Simulation summary

Q: What does DFT-PBEsol give for vanadium incorporated on the Ti sublattice (site 2 of 2) in Ni3Ti-type TiPt₃ (1 in 8)?
A: The substitutional energy is 1.93 eV.

Task: estimate the DFT-r2SCAN result for the SrCa₂Ga₂(100) surface [No. 139] (7.3 Å film).
Answer: specific surface energy 0.59 J/m^2

Task: estimate the DFT-r2SCAN result for the (010) surface of GaAlB2P4 [Cm] (8.7 Å film).
Answer: CBM depth below vacuum 4.64 eV

Task: estimate the DFT-HSE06 result for the Ni₃Cu(112̄0) surface [No. 166] (7.4 Å film).
Answer: DOS near EF (about ±0.2 eV) 0.284 states/eV per atom, spin polarization near the Fermi level -2.98 % and maximum site-projected spin moment 1.075 μ_B

Task: estimate the PET-OMat-S (machine-learned potential) result for CrB-type HfAl [Cmcm].
Answer: enthalpy of formation -0.39 eV atom⁻¹
When it is measured, the formation enthalpy is -79.79 kJ/mol (direct synthesis calorimetry).

Q: What does DFT-r2SCAN give for the SrMg₂In₆(100) surface [No. 71] (8.9 Å film)?
A: The specific surface energy is 0.67 J/m^2.

Task: estimate the r2SCAN+D3(BJ)-ATM result for the Ca₃Ir₂B(100) surface [No. 15] (13.4 Å film).
Answer: work function 3.00 eV

Task: estimate the rVV10 result for ordered PtS₀.₆Se₁.₂Te₀.₂ [No. 156].
Answer: DOS near EF (about ±0.4 eV) 0.300 states/eV per atom